CoPt3 in Cmmm / HISS / computed energy band gap 0.00 eV
V3NbAl2N2 in P3m1, +3% biaxial strain in the (11-20) plane / DFT (LDA) / computed energy band gap 0.00 eV
CoCdMgAs2O8 in P1, No. 1 / hybrid DFT (HSE06) / computed energy band gap 3.22 eV
C18H10Cl2O2Te2 in P21/c, No. 14 / r2SCAN+D3(BJ) / computed energy band gap 1.13 eV
Zn5CdGeO8 in Immm / WC / computed energy band gap 0.50 eV
NbZr2B6 in R-3m, No. 166 / DFT (r2SCAN) / computed energy band gap 0.00 eV
TiGeO4 in P21/c, No. 14 / HSEsol / computed energy band gap 3.08 eV
spinel Ge2SiN4, -2.25% biaxial strain parallel to (001), zero out-of-plane strain / SCAN / computed energy band gap 2.19 eV
CSe in Pnma, No. 62, at a pressure of 1 GPa / B3LYP / computed energy band gap 3.83 eV
PdCaPO6 in P312, No. 149, -3.6% biaxial strain parallel to (0001) / HISS / computed energy band gap 0.00 eV
SnSrO3 in R-3, No. 148 / WC / computed energy band gap 2.83 eV; vs experiment: SnSrO3 (Pnma): band gap 4.1 eV
TiNBr in R-3m, No. 166, -0.75% biaxial strain parallel to (0001) / HSE06+D3(BJ) / computed energy band gap 1.39 eV
Pb4CdSe5 in I4/mmm, No. 139 / DFT (r2SCAN) / computed energy band gap 0.60 eV
GaAlBP3 in Cm / SCAN / computed energy band gap 1.17 eV
Rb2LaInO4 in P2/m / mBEEF / computed energy band gap 2.53 eV
Li8Cu in I4/mmm, No. 139 / DFT (r2SCAN) / computed energy band gap 0.00 eV